Task: estimate the MACE-MPA-0 (machine-learned potential) result for CdAl2O4 [R3m].
Answer: cell volume per atom 11.3 A^3/atom

Q: What does DFT (PBEsol) give for B1 PbTe (-2% biaxial strain in the (001) plane)?
A: The cell volume per atom is 32.2 A^3/atom.
In experiments on unstrained PbTe (Fm-3m), the volume is 29.18 Å³/atom (diffraction).

Task: estimate the SevenNet-l3i5 (machine-learned potential) result for monoclinic Na8GaNbO8 [C2/m, No. 12].
Answer: cell volume per atom 15.6 A^3/atom

Task: estimate the DFT-LDA result for Mn2CrCo [Pmm2].
Answer: cell volume per atom 10.1 A^3/atom